Relaxed structures from a DFT study of Bi on Si's site in SiO2 (P3221)

They can include metastable forms and reference structures, such as a clean host or a free molecule. Learned potentials proposed many of the starting structures, and made any amorphous part.

A periodic cell (BiO48Si23, charge -1), relaxed in r2SCAN with forces of up to 0.43 eV/Å left:
72
Lattice="-4.9196 -8.521 0 -9.8392 0 0 0 0 -10.8317" pbc="T T T"
Si -8.565 -6.32 -10.793
Si -3.626 -6.253 -10.778
Si -6.032 -1.965 -10.814
O -9.443 -2.569 -10.714
O -11.981 -6.112 -10.189
O -4.572 -1.695 -10.175
O -7.184 -5.838 -10.095
O -2.127 -2.612 -9.758
O -7.035 -2.518 -9.674
O -9.538 -6.872 -9.638
O -4.693 -6.493 -9.607
Si -8.627 -2.45 -9.321
Si -3.534 -2.233 -9.054
Si -11.017 -6.661 -8.995
Si -6.128 -6.263 -8.929
O -9.153 -1.09 -8.722
O -11.532 -8.029 -8.385
O -8.941 -3.744 -8.378
O -6.565 -7.667 -8.282
O -4.144 -3.533 -8.326
O -10.912 -5.456 -7.905
O -3.319 -1.118 -7.919
O -6.117 -5.106 -7.789
Si -9.944 -4.348 -7.266
Si -7.386 -8.499 -7.189
Si -5.157 -3.973 -7.139
Bi -8.064 -0.25 -7.021
O -3.967 -6.826 -6.83
O -10.856 -3.173 -6.621
O -6.027 -2.729 -6.569
O -8.39 -7.501 -6.439
O -9.072 -4.984 -6.061
O -1.475 -0.653 -6.085
O -4.295 -4.506 -5.86
Si -3.769 -5.996 -5.483
O -6.391 -0.305 -5.497
Si -10.874 -2.074 -5.444
Si -8.567 -6.337 -5.349
Si -5.953 -1.792 -5.208
O -12.075 -6.049 -4.96
O -9.388 -1.885 -4.817
O -4.424 -1.784 -4.699
O -7.162 -6.009 -4.63
O -9.616 -6.857 -4.248
O -4.637 -6.617 -4.249
O -2.003 -2.548 -4.247
O -6.94 -2.526 -4.102
Si -11.135 -6.611 -3.768
Si -8.451 -2.338 -3.558
Si -3.448 -2.33 -3.559
Si -6.073 -6.482 -3.54
O -4.049 -3.7 -2.972
O -11.704 -7.869 -2.948
O -6.488 -7.912 -2.917
O -9.047 -3.703 -2.941
O -11.067 -5.419 -2.686
O -5.99 -5.384 -2.36
O -8.53 -1.186 -2.422
O -3.361 -1.232 -2.375
Si -10.123 -4.386 -1.929
Si -4.994 -4.249 -1.786
Si -7.632 -0.014 -1.761
Si -2.432 -0.079 -1.737
O -11.225 -3.314 -1.398
O -5.897 -3.079 -1.151
O -13.517 -7.46 -1.035
O -8.27 -7.509 -1.013
O -9.269 -5.127 -0.775
O -4.02 -4.865 -0.666
O -1.44 -0.761 -0.659
O -6.609 -0.622 -0.664
Si -10.995 -2.277 -0.18

A periodic cell (BiO48Si23, atomic moments summing to 0.9 μB), relaxed in r2SCAN with forces of up to 0.35 eV/Å left:
72
Lattice="-4.9196 -8.521 0 -9.8392 0 0 0 0 -10.8317" pbc="T T T"
Si -3.629 -6.245 -10.803
Si -6.128 -1.969 -10.789
O -9.518 -2.116 -10.505
O -11.975 -6.022 -10.237
O -7.073 -5.924 -10.165
O -4.669 -1.702 -10.154
O -9.498 -6.766 -9.707
O -2.194 -2.542 -9.749
O -4.615 -6.676 -9.599
O -7.121 -2.504 -9.611
Si -8.684 -2.513 -9.187
Si -10.983 -6.625 -9.105
Si -6.078 -6.402 -8.971
Si -3.616 -2.232 -9.047
O -11.477 -8.095 -8.674
O -9.125 -3.928 -8.535
O -4.157 -3.584 -8.356
O -6.572 -7.792 -8.329
O -9.127 -1.405 -8.094
O -3.451 -1.128 -7.892
O -10.964 -5.622 -7.824
O -6.054 -5.256 -7.818
Si -10.016 -4.435 -7.271
Si -5.135 -4.093 -7.178
Si -2.519 -0.021 -7.2
Bi -7.767 -0.173 -7.105
O -13.716 -6.939 -6.724
O -10.919 -3.264 -6.61
O -6.055 -2.879 -6.597
O -8.396 -7.483 -6.468
O -9.034 -4.967 -6.106
O -1.553 -0.714 -6.099
O -4.248 -4.587 -5.901
O -6.308 -0.425 -5.566
Si -10.884 -2.111 -5.473
Si -8.521 -6.31 -5.378
Si -3.697 -6.023 -5.4
Si -5.93 -1.966 -5.244
O -12.01 -6.014 -4.863
O -9.361 -1.879 -4.93
O -4.41 -1.913 -4.756
O -7.09 -5.989 -4.71
O -9.563 -6.785 -4.242
O -4.585 -6.613 -4.187
O -1.965 -2.553 -4.207
O -6.948 -2.562 -4.123
Si -11.047 -6.547 -3.664
Si -6.058 -6.451 -3.558
Si -8.47 -2.307 -3.625
Si -3.428 -2.328 -3.552
O -11.604 -7.878 -2.954
O -9.073 -3.655 -2.99
O -6.502 -7.873 -2.948
O -4.021 -3.659 -2.868
O -10.979 -5.422 -2.515
O -8.533 -1.127 -2.52
O -3.432 -1.138 -2.459
O -6.019 -5.333 -2.398
Si -10.058 -4.282 -1.869
Si -12.544 -8.513 -1.808
Si -7.452 -8.495 -1.803
Si -5.049 -4.219 -1.75
O -11.115 -3.18 -1.328
O -8.375 -7.338 -1.177
O -13.48 -7.382 -1.129
O -5.998 -3.077 -1.129
O -9.124 -4.877 -0.685
O -4.149 -4.848 -0.574
O -6.701 -0.632 -0.646
O -1.625 -0.629 -0.637
Si -1.22 -2.102 -0.128
Si -8.508 -6.215 -0.019

A periodic cell (BiO48Si23, charge -1), relaxed in r2SCAN with forces of up to 0.35 eV/Å left:
72
Lattice="-4.9196 -8.521 0 -9.8392 0 0 0 0 -10.8317" pbc="T T T"
Si -3.62 -6.266 -10.81
Si -6.119 -2.063 -10.823
O -11.975 -6.008 -10.238
O -7.117 -6.022 -10.133
O -4.705 -1.884 -10.081
O -9.537 -1.784 -10.145
O -9.571 -6.906 -9.752
O -7.171 -2.717 -9.802
O -2.194 -2.536 -9.819
O -4.631 -6.668 -9.618
Si -11.047 -6.714 -9.098
Si -8.596 -2.568 -9.07
Si -3.576 -2.323 -9.01
Si -6.069 -6.345 -8.937
O -9.255 -4.008 -8.687
O -11.7 -8.103 -8.649
O -6.475 -7.741 -8.222
O -3.871 -3.687 -8.228
O -3.406 -1.103 -7.969
O -6.066 -5.122 -7.888
O -10.927 -5.73 -7.806
O -8.56 -1.81 -7.681
Si -10.014 -4.488 -7.336
Si -2.505 -0.029 -7.204
Si -4.893 -4.253 -7.067
Bi -13.048 -8.389 -7.032
O -3.947 -5.954 -6.896
O -5.826 -2.88 -6.74
O -10.901 -3.325 -6.629
O -8.411 -7.537 -6.447
O -8.967 -4.977 -6.202
O -1.51 -0.758 -6.155
O -6.519 -0.46 -5.823
Si -10.9 -2.165 -5.497
Si -5.961 -1.918 -5.452
Si -8.507 -6.304 -5.42
O -4.303 -4.199 -5.441
Si -3.686 -5.691 -5.319
O -7.06 -6.02 -4.771
O -12.003 -5.929 -4.821
O -9.444 -1.909 -4.845
O -4.544 -1.643 -4.686
O -9.553 -6.686 -4.253
O -4.555 -6.649 -4.311
O -6.956 -2.603 -4.326
O -2.079 -2.564 -4.312
Si -8.397 -2.333 -3.676
Si -6.016 -6.482 -3.635
Si -11.02 -6.45 -3.636
Si -3.518 -2.271 -3.63
O -6.472 -7.886 -2.993
O -8.915 -3.692 -2.969
O -11.529 -7.79 -2.911
O -3.991 -3.626 -2.889
O -8.379 -1.152 -2.558
O -5.954 -5.366 -2.478
O -10.95 -5.297 -2.506
O -3.365 -1.166 -2.447
Si -7.413 -8.498 -1.826
Si -9.936 -4.239 -1.841
Si -5.015 -4.235 -1.814
Si -7.527 -0.004 -1.803
O -10.813 -3.027 -1.253
O -8.373 -7.355 -1.22
O -5.973 -3.09 -1.233
O -13.429 -7.437 -1.11
O -9.087 -4.927 -0.657
O -4.142 -4.889 -0.63
O -6.606 -0.664 -0.648
O -1.568 -0.545 -0.63
Si -8.54 -6.297 -0.003
Si -10.956 -1.976 -0.037

A periodic cell (BiO108Si53, charge -1), relaxed in r2SCAN with forces of up to 0.14 eV/Å left:
162
Lattice="7.3794 -4.2605 -10.8317 0 8.521 -10.8317 7.3794 4.2605 10.8317" pbc="T T T"
Bi 9.092 4.4 -17.817
O 5.797 3.538 -16.966
Si 6.294 2.134 -16.337
O 7.757 2.398 -15.696
O 7.762 6.142 -15.112
Si 8.743 1.936 -14.486
Si 11.122 6.324 -14.473
Si 6.291 6.278 -14.448
O 8.16 0.592 -13.815
O 5.871 4.856 -13.813
O 10.581 4.949 -13.835
O 8.766 3.11 -13.37
O 6.304 7.397 -13.286
O 11.195 7.416 -13.28
Si 7.21 -0.009 -12.655
Si 4.897 4.246 -12.671
Si 9.672 4.262 -12.693
O 3.944 5.401 -12.085
O 6.277 1.142 -12.021
O 8.72 5.379 -12.016
O 8.136 -0.63 -11.493
O 5.783 3.638 -11.463
O 10.61 3.622 -11.541
O 3.224 7.825 -11.453
O 13.077 7.877 -11.467
O 8.112 7.877 -11.428
Si 8.688 -1.975 -10.794
Si 6.22 2.221 -10.815
Si 3.757 6.429 -10.846
Si 8.655 6.482 -10.833
O 10.124 6.728 -10.211
O 7.664 2.354 -10.128
O 5.178 6.68 -10.125
O 2.718 5.77 -9.803
O 5.153 1.751 -9.711
O 10.146 1.755 -9.699
O 12.588 5.948 -9.734
O 7.668 5.955 -9.671
O 7.676 -2.41 -9.61
Si 1.264 5.952 -9.119
Si 11.154 6.24 -9.067
Si 8.709 1.917 -8.972
Si 3.731 1.992 -9.002
Si 6.219 6.187 -8.993
Si 6.227 -2.124 -8.942
O 3.057 9.06 -8.547
O 10.627 4.882 -8.389
O 8.186 9.079 -8.369
O 5.744 4.795 -8.341
O 13.151 9.238 -8.295
O 8.346 0.545 -8.236
O 8.766 3.109 -7.881
O 11.281 7.393 -7.943
O 6.198 -0.96 -7.836
O 3.809 3.104 -7.837
O 1.274 6.795 -7.778
O 6.33 7.312 -7.839
Si 4.75 4.244 -7.183
Si 9.705 4.233 -7.235
Si 7.251 8.465 -7.198
Si 12.202 8.498 -7.223
Si 7.37 -0.064 -7.059
O 8.371 -1.708 -6.865
O 6.357 1.268 -6.734
O 13.703 5.275 -6.668
O 11.206 1.059 -6.577
O 8.78 5.367 -6.561
O 3.845 5.454 -6.623
O 6.323 9.613 -6.555
O 11.229 9.553 -6.494
O 3.266 -0.696 -6.08
O 0.831 3.573 -6.148
O 10.668 3.597 -6.105
O 5.605 3.643 -5.959
O 8.198 7.86 -6.032
O 3.346 7.977 -5.834
Si 6.226 2.229 -5.455
Si 3.785 -2.051 -5.39
O 7.962 0.058 -5.436
Si 1.327 2.22 -5.423
Si 11.141 2.208 -5.441
Si 3.816 6.521 -5.397
Si 8.741 6.483 -5.394
Si 8.618 -1.416 -5.291
O 5.247 -1.806 -4.766
O 10.149 -1.617 -4.806
O 12.598 2.437 -4.789
O 2.782 2.45 -4.777
O 5.315 6.624 -4.785
O 10.221 6.722 -4.794
O 7.609 2.608 -4.69
O 5.223 1.623 -4.311
O 10.108 1.773 -4.28
O 12.673 5.925 -4.325
O 5.201 10.338 -4.276
O 2.833 5.91 -4.237
O 7.782 5.983 -4.196
O 10.16 10.281 -4.208
Si 3.798 1.93 -3.627
Si 8.655 2.026 -3.612
Si 13.606 1.985 -3.616
Si 6.294 6.173 -3.598
Si 11.239 6.217 -3.641
Si 8.688 10.505 -3.589
O 13.116 0.598 -2.957
O 10.697 4.867 -2.954
O 8.18 9.104 -2.972
O 3.221 0.587 -2.936
O 8.209 0.67 -2.853
O 5.792 4.806 -2.916
O 3.893 3.064 -2.476
O 13.639 3.12 -2.467
O 6.307 7.325 -2.46
O 11.365 7.36 -2.509
O 8.79 3.146 -2.447
O 8.722 11.624 -2.423
Si 2.294 -0.029 -1.76
Si 7.217 0.017 -1.77
Si 12.16 0.008 -1.795
Si 4.789 4.217 -1.798
Si 9.722 4.278 -1.804
Si 7.215 8.489 -1.828
O 6.249 9.644 -1.251
O 11.256 1.176 -1.156
O 3.834 5.379 -1.206
O 8.789 5.439 -1.19
O 1.377 1.113 -1.083
O 6.242 1.133 -1.144
O 5.67 3.622 -0.581
O 10.622 3.663 -0.609
O 8.121 7.896 -0.63
Si 6.22 10.727 -0.051
Si 6.178 2.227 0.046
Si 11.155 2.279 0.022
Si 3.749 6.504 -0.044
Si 8.65 6.512 0.011
O 2.776 2.589 0.63
O 5.205 6.757 0.611
O 7.687 10.895 0.582
O 7.653 2.438 0.666
O 12.595 2.529 0.686
O 10.082 6.762 0.693
O 7.625 5.932 1.121
O 5.179 1.698 1.189
O 10.139 1.737 1.158
Si 3.692 1.923 1.805
Si 8.679 1.947 1.81
Si 6.164 6.156 1.768
O 8.026 8.774 2.177
O 5.589 4.759 2.33
O 10.594 4.86 2.455
O 3.829 2.972 3.037
O 8.747 3.065 2.974
O 6.225 7.163 3.036
Si 7.214 8.351 3.516
Si 4.745 4.172 3.581
Si 9.692 4.202 3.616
O 8.746 5.31 4.299
O 5.773 3.629 4.709
Si 6.243 2.25 5.399
O 7.696 2.473 6.065
O 7.696 6.046 6.592

A periodic cell (BiO48Si23, charge -3), relaxed in r2SCAN with forces of up to 0.16 eV/Å left:
72
Lattice="-4.9196 -8.521 0 -9.8392 0 0 0 0 -10.8317" pbc="T T T"
Si -13.429 -6.255 -10.767
Si -6.092 -2.036 -10.814
Si -10.908 -1.917 -10.761
O -7.116 -6.086 -10.207
O -12.014 -5.897 -10.109
O -4.67 -1.85 -10.094
O -9.524 -1.639 -9.984
O -9.619 -6.812 -9.754
O -4.701 -6.758 -9.726
O -7.159 -2.562 -9.739
O -2.178 -2.425 -9.726
O -9.375 -4.12 -9.103
Si -8.618 -2.667 -9.063
Si -6.089 -6.375 -8.978
Si -3.596 -2.297 -8.959
Si -11.015 -6.512 -8.941
O -11.583 -7.905 -8.457
O -3.917 -3.682 -8.265
O -6.559 -7.744 -8.237
O -6.173 -5.08 -8.034
O -3.479 -1.091 -7.892
O -10.8 -5.481 -7.73
O -8.752 -2.644 -7.462
Si -9.799 -4.153 -7.416
Si -7.49 -8.51 -7.169
O -4.113 -6 -7.217
Si -4.895 -4.407 -7.112
Bi -13.071 -8.371 -6.971
O -5.807 -3.037 -6.706
O -10.971 -3.268 -6.592
O -8.461 -7.469 -6.436
O -8.854 -4.856 -6.251
O -1.592 -0.697 -6.089
O -6.497 -0.61 -5.849
Si -3.624 -6.12 -5.578
Si -8.508 -6.186 -5.456
O -4.29 -4.541 -5.532
Si -10.919 -2.116 -5.482
Si -5.958 -2.041 -5.469
O -7.05 -6.005 -4.789
O -12.022 -5.817 -4.777
O -9.453 -1.804 -4.845
O -4.524 -1.788 -4.703
O -4.588 -6.811 -4.342
O -6.965 -2.666 -4.299
O -9.534 -6.516 -4.249
O -2.028 -2.528 -4.23
Si -6 -6.502 -3.676
Si -11.029 -6.346 -3.663
Si -8.399 -2.27 -3.707
Si -3.5 -2.317 -3.608
O -6.556 -7.858 -2.975
O -8.999 -3.585 -2.988
O -11.433 -7.738 -2.935
O -3.988 -3.646 -2.852
O -8.315 -1.087 -2.588
O -5.934 -5.389 -2.494
O -10.982 -5.236 -2.465
O -3.387 -1.199 -2.426
Si -12.355 -8.473 -1.842
Si -7.445 -8.517 -1.806
Si -5.019 -4.268 -1.799
Si -9.929 -4.207 -1.831
O -8.458 -7.46 -1.153
O -5.984 -3.139 -1.169
O -13.297 -7.388 -1.103
O -10.729 -3.024 -1.091
O -8.963 -4.963 -0.804
O -6.523 -0.66 -0.708
O -4.137 -4.895 -0.613
O -1.538 -0.547 -0.644
Si -8.568 -6.306 -0.01

A periodic cell (BiO108Si53, charge -3), relaxed in r2SCAN:
162
Lattice="7.3794 -4.2605 -10.8317 0 8.521 -10.8317 7.3794 4.2605 10.8317" pbc="T T T"
Bi 9.002 4.434 -17.783
O 5.759 3.551 -16.966
Si 6.254 2.14 -16.325
O 7.71 2.429 -15.668
O 7.72 6.027 -15.132
Si 8.733 1.964 -14.503
Si 6.293 6.289 -14.479
Si 11.109 6.361 -14.527
O 10.577 4.981 -13.869
O 8.164 0.614 -13.827
O 5.726 4.925 -13.796
O 8.786 3.121 -13.366
O 6.3 7.401 -13.298
O 11.286 7.384 -13.271
Si 7.234 0.025 -12.654
Si 9.693 4.288 -12.719
Si 4.822 4.288 -12.627
O 6.296 1.18 -12.034
O 3.854 5.387 -11.953
O 8.729 5.376 -12.005
O 10.652 3.666 -11.569
O 8.175 -0.567 -11.493
O 5.768 3.671 -11.467
O 13.142 7.929 -11.463
O 3.197 7.85 -11.436
O 8.1 7.873 -11.424
Si 8.689 -1.937 -10.802
Si 6.233 2.259 -10.83
Si 11.171 2.322 -10.831
Si 3.712 6.479 -10.761
Si 8.645 6.482 -10.831
O 10.101 6.741 -10.192
O 7.671 2.433 -10.143
O 5.16 6.725 -10.092
O 7.612 -2.415 -9.715
O 5.172 1.746 -9.738
O 10.149 1.859 -9.673
O 7.647 5.967 -9.671
O 12.574 6.035 -9.705
O 2.701 5.904 -9.644
Si 1.189 5.808 -9.069
Si 6.205 -2.105 -8.981
Si 3.749 1.971 -9.037
Si 8.697 1.983 -8.965
Si 6.208 6.209 -8.975
Si 11.136 6.283 -9.04
O 8.187 9.077 -8.387
O 3.142 9.164 -8.427
O 8.308 0.621 -8.259
O 5.736 4.805 -8.349
O 10.626 4.925 -8.35
O 13.099 9.273 -8.311
O 6.109 -0.885 -7.95
O 3.852 3.057 -7.852
O 8.741 3.186 -7.874
O 11.226 7.445 -7.927
O 6.339 7.323 -7.812
O 1 5.883 -7.468
O 8.265 -1.689 -7.191
Si 4.782 4.196 -7.182
Si 9.683 4.292 -7.201
Si 7.243 8.504 -7.201
Si 12.183 8.534 -7.218
Si 7.384 -0.154 -7.096
O 6.367 1.186 -6.703
O 11.234 1.187 -6.596
O 13.565 5.209 -6.565
O 3.853 5.344 -6.585
O 6.345 9.692 -6.598
O 8.762 5.446 -6.545
O 11.206 9.589 -6.486
O 0.958 3.646 -6.23
O 3.254 -0.653 -6.094
O 5.684 3.594 -5.996
O 10.6 3.666 -6.033
O 8.18 7.931 -6.01
O 3.343 7.883 -5.934
Si 8.68 -1.81 -5.54
O 7.973 -0.237 -5.506
Si 6.261 2.169 -5.462
Si 1.341 2.288 -5.493
Si 3.78 -2.002 -5.396
Si 11.142 2.276 -5.418
Si 3.792 6.479 -5.426
Si 8.724 6.554 -5.371
O 5.232 -1.756 -4.775
O 10.152 -1.492 -4.786
O 2.795 2.436 -4.794
O 5.294 6.602 -4.797
O 10.2 6.792 -4.766
O 7.662 2.524 -4.732
O 12.58 2.52 -4.744
O 5.246 1.661 -4.28
O 10.15 1.764 -4.254
O 12.649 6.019 -4.255
O 5.21 10.35 -4.31
O 2.822 5.899 -4.233
O 7.771 6.06 -4.166
O 10.142 10.345 -4.215
Si 3.809 1.971 -3.627
Si 8.684 1.983 -3.62
Si 13.627 2.034 -3.627
Si 6.269 6.24 -3.589
Si 11.206 6.272 -3.605
Si 8.665 10.587 -3.621
O 13.162 0.631 -2.971
O 10.663 4.897 -2.964
O 8.122 9.193 -3.029
O 3.267 0.622 -2.913
O 5.811 4.874 -2.877
O 8.222 0.664 -2.831
O 3.892 3.135 -2.497
O 8.773 3.145 -2.486
O 6.258 7.427 -2.481
O 13.673 3.134 -2.442
O 11.282 7.385 -2.436
O 8.72 11.689 -2.438
Si 2.307 0.018 -1.76
Si 7.212 0.008 -1.777
Si 12.213 0.01 -1.814
Si 4.8 4.261 -1.78
Si 9.698 4.27 -1.826
Si 7.233 8.542 -1.846
O 11.251 1.149 -1.198
O 8.774 5.405 -1.174
O 6.238 1.119 -1.132
O 1.401 1.184 -1.127
O 3.885 5.418 -1.129
O 6.361 9.693 -1.138
O 8.239 7.876 -0.79
O 10.608 3.634 -0.654
O 5.698 3.621 -0.608
Si 6.179 2.233 0.042
Si 11.144 2.253 -0.023
Si 8.66 6.53 -0.01
Si 6.268 10.805 0.033
O 12.574 2.512 0.626
O 2.767 2.611 0.639
O 7.662 2.439 0.65
O 10.108 6.765 0.662
O 5.221 6.89 0.679
O 7.689 11.037 0.764
O 10.129 1.716 1.12
O 7.617 5.962 1.073
O 5.182 1.764 1.199
Si 8.684 1.945 1.792
Si 3.695 1.999 1.846
Si 6.231 6.329 1.839
O 7.858 8.586 1.766
O 10.582 4.843 2.4
O 5.647 4.904 2.358
O 3.837 3.145 2.984
O 8.763 3.056 2.962
O 6.361 7.283 3.116
Si 7.389 8.626 3.445
Si 9.686 4.222 3.589
Si 4.768 4.299 3.565
O 8.752 5.341 4.257
O 5.755 3.699 4.708
Si 6.229 2.313 5.372
O 7.686 2.574 6.033
O 7.693 6.125 6.524
